Calculated properties

formula & symmetry & functional & predicted lowest Ce³⁺ 4f → 5d excitation energy [eV] \\
\hline
NaLuO2 & R-3m, #166 & PBEsol ΔSCF, scaled to measurement & 2.74 \\
NaLu2HF6 & P3, #143 & PBEsol ΔSCF, scaled to measurement & 4.14 \\